Simulation summary

We ran r2SCAN on the sodium copper arsenide Na₃Cu₃As₂ (R3̄m) and found that its atomic volume is 19 Å^3/atom. We ran PBEsol on the bismuth tantalum sulfide BiTa₂S₄ (R3̄m) and found that its atomic volume is 20 Å^3/atom. When BeLi₂SiS₄ (I4̄) is calculated with HSE06, the atomic volume is 18 Å^3/atom. When the palladium cadmium antimonide PdCdSb (F4̄3m) is calculated with r2SCAN+rVV10, the atomic volume is 22 Å^3/atom. When V2Ga5 (P4/mbm) is calculated with r2SCAN, the atomic volume is 15 Å^3/atom. As measured, it has a volume of 15.47 Å³/atom (diffraction). We ran PBEsol on ReBe2 (Fd-3m) and found that its atomic volume is 10 Å^3/atom. We ran HSE06 on the lithium indium oxide LiInO₂ (I4₁/amd) and found that its atomic volume is 11 Å^3/atom. When DyPd₂Ga intermetallic (Fm3̄m) is calculated with r2SCAN, the atomic volume is 18 Å^3/atom.